Computed values

| Crystal | Space group | System | Theory | Volume per atom [Å^3/atom] | experimental value |
|---|---|---|---|---|---|
| B2NP | P3m1, no. 156 | +2% equibiaxial strain in (11-20) | GFN1-xTB (tight binding) | 9 | - |
| MgGaAlO4 | Imma, no. 74 | -1.6% [100] uniaxial strain | PBEsol | 10 | - |
| BaSn3O4 | Cm, no. 8 | - | rev-vdW-DF2 | 18 | - |
| ordered ZnS0.6Se0.4 | Cm, no. 8 | +2% [001] uniaxial strain | PET-MAD-S 1.6 (machine-learned potential) | 21 | - |
| ordered Hf0.4Zr0.2Ti0.4O2 | R3m, no. 160 | - | PET-OMat-S (machine-learned potential) | 10 | - |
| antifluorite Mg2Pb | - | - | PBE | 28 | volume 26.38 Å³/atom (293 K, diffraction) |
| HfNb3WC5 | R3m, no. 160 | - | MACE-MPA-0 (machine-learned potential) | 11 | - |
| CrNbN2 | R-3m, no. 166 | - | PBEsol | 9 | - |
| rocksalt YBi | Fm-3m, no. 225 | - | r²SCAN | 32 | - |
| Ni2InSb | Pmn21 | -0.75% uniaxial strain along [010] | PET-OMAD-S (machine-learned potential) | 16 | - |
| MgO | Fm-3m, no. 225 | -1.5% equibiaxial strain in (111) | PBE | 10 | unstrained MgO (Fm-3m): volume 9.34 Å³/atom (diffraction) |
| orthorhombic ZnSiN2 | - | +1.6% equibiaxial strain in (010) | r²SCAN | 11 | - |